Simulation summary

Formula	Symmetry	Case	Theory	Result	experimental value
FeGe2	Fmmm	+4.5% shear strain between [100] and [001]	r2SCAN meta-GGA	total magnetic moment per atom 0.00 μB per atom	-
NaCl-type LaS	-	-	DFT (PBE)	lattice parameter along the a axis 5.887 Å; mass density 5.565 g/cm^3; average nearest-neighbor distance ⟨d_NN⟩ 2.944 Å	a = 5.854 Å (diffraction), density 5.75 g/cm³ (293 K)
Mn1 Pt1 Te2	Imm2, No. 44	-	DFT (PBEsol)	lattice parameter along the a axis 4.110 Å; unit cell dimension b 10.96 Å; c-axis length 7.502 Å; mass density 9.927 g/cm^3; average nearest-neighbor distance ⟨d_NN⟩ 2.736 Å; shortest Mn–X distance (X in the first shell) 2.694 Å	-
Co1 Mo4 Ni2 Pt1	P4/mmm, No. 123	-	DFT (PBE)	total magnetic moment per atom 0.15 μB per atom	-
MgVAsO6	Cm	at 4.5 GPa	DFT-LDA	calculated energy band gap 2.01 eV	-
β-SrSi2	-	-3% biaxial strain in the (110) plane	DFT (PBE)	atomic volume 22.0 A^3/atom	unstrained SrSi2 (I41/amd): volume 22.63 Å³/atom (diffraction)
potarite (PdHg)	P4/mmm, No. 123	+4.5% biaxial strain in the (001) plane	PET-OMat-S (machine-learned potential)	atomic volume 18.3 A^3/atom	unstrained PdHg (P4/mmm): volume 16.91 Å³/atom (diffraction)
Ag	Fm-3m	-	DFT (PBE)	density of states N(E) averaged over approximately E_F ± 0.2 eV 0.262 states/eV per atom; mean Fermi velocity ⟨v_F⟩ 14.24 10⁵ m/s	-